DFT results

Cs6OCl4 in R-3c, -1% equibiaxial strain in (0001) by HSE -> calculated electronic band gap 3.1 eV
rock-salt LiH, +2% axial strain along [111] at fixed cross-section by GGA-PBE -> E_strained − E_unstrained 0.851 meV/atom, uniaxial stress (+ tensile, − compressive) 1.995 GPa
ceria (CeO2) in Fm-3m, +1% [110] uniaxial strain by PBE+D3(BJ) (remark: without LO-TO splitting) -> highest phonon wavenumber at q = 0 (without LO–TO splitting) 416 cm^-1; vs observed: unstrained CeO2 (cubic fluorite, Fm-3m): highest zone-centre phonon = 464 cm⁻¹ (ceramic, 300 K, Raman scattering)
ReSSe in P-6m2 by GGA-PBEsol -> mean density of states in a window of roughly ±0.2 eV centred on EF 0.863 states/eV per atom
NbW2MoS8 in Imm2, -4.5% uniaxial strain along [001] by PBE+D3(BJ) -> E_strained − E_unstrained 25.98 meV/atom, uniaxial stress (+ tensile, − compressive) -10.65 GPa
Pb2ZrGeN4 in Cm, -3% equibiaxial strain in (100) by LDA -> mh* (harmonic average over directions) 0.596 m0, E_strained − E_unstrained 14.98 meV/atom, mean biaxial stress (tension positive) -5.190 GPa
CdCl2 in R-3m, +2% equibiaxial strain in (0001) by PBE+D3(BJ) -> E_strained − E_unstrained 3.927 meV/atom, mean biaxial stress (tension positive) 1.224 GPa
In3PSb2 in I4/mmm, -0.8% [100] uniaxial strain by revPBE -> mean density of states in a window of roughly ±0.2 eV centred on EF 0.582 states/eV per atom
TaNb3P4 in C2, +1.5% equibiaxial strain in (001) by GGA-PBEsol -> lowest zone-center optical phonon frequency (negative if imaginary) 138.4 cm^-1
TiO2 in P6222, -3% equibiaxial strain in (11-20) by GGA-PBEsol -> lowest zone-center optical phonon frequency (negative if imaginary) -69.35 cm^-1, orientationally averaged electronic relative permittivity εr,∞ 3.673, static refractive index n(0) averaged over directions 1.917; vs observed: unstrained TiO2 (phase not stated): refractive index = 2.71 (average index); unstrained TiO2 (rutile, P42/mnm): electronic permittivity = 7.37 (weighted mean over directions)
FeRu3PtNi3 in P-4m2 by GGA-PBEsol -> atomic volume 12 Å3/atom
CeAg2Ga2 in I4/mmm, on the lattice of CeIr2Ga2 by LDA (remark: doubtful) -> mean density of states in a window of roughly ±0.2 eV centred on EF 1.224 states/eV per atom, spin polarisation in the vicinity of the Fermi level 39.11 %
NbOBrI, 2D sheet, in-plane strain: +1.5%, biaxial by SCAN -> ionization potential (IP) 5.6 eV
Sn2SSe3, 2D sheet by HSE (remark: doubtful) -> electron affinity 5.0 eV
CoNiSi4 in R-3m, -0.75% [0001] uniaxial strain by LDA -> atomic volume 12 Å3/atom
Li2SrSnS4 in I-42m, +2.4% uniaxial strain along [100], other dimensions held by GGA-PBE -> electron band mass 0.46 m0
Hg2Zn2S3Se in P3m1 by PBE0 -> calculated minimum direct band gap 1.156 eV
B4NP3 in Pmm2 by r²SCAN -> mh* (harmonic average over directions) 0.286 m0
MgZnSe2 in P3m1 by GLLB-SC -> mh* (harmonic average over directions) 0.422 m0
RuIr3O8 in R-3, -2.4% equibiaxial strain in (0001) by MACE-MPA-0 (machine-learned potential) -> atomic volume 10 Å3/atom
HfPtSi in F-43m, +2% biaxial strain in the (110) plane by GGA-PBE -> mass density 11.52 g/cm3, average nearest-neighbor distance 2.634 angstrom, distance from hafnium to the closest atom in its first coordination shell 2.650 angstrom, longest Hf–neighbour distance in the first coordination sphere 2.671 angstrom, out-of-plane strain ε⊥ for the (110) orientation -1.731 %
Au by GGA-PBEsol -> mean density of states in a window of roughly ±0.2 eV centred on EF 0.284 states/eV per atom, average electron speed at the Fermi level 13.36 10⁵ m/s, Voigt–Reuss–Hill shear modulus 24.10 GPa, Young's modulus (Voigt–Reuss–Hill average) 69.17 GPa, elastic modulus C11 194.9 GPa, elastic modulus C12 168.2 GPa; vs observed: shear modulus = 28 GPa (hard), Young's modulus = 78 GPa (293 K), C11 = 191 GPa (fcc), C12 = 157 GPa (single crystal, 298 K, adiabatic)
BaCaSi4 in P-3m1 by GGA-PBE -> ΔHf -0.4 eV/atom
HfZrN2 in P-3m1 by GGA-PBEsol -> atomic volume 12 Å3/atom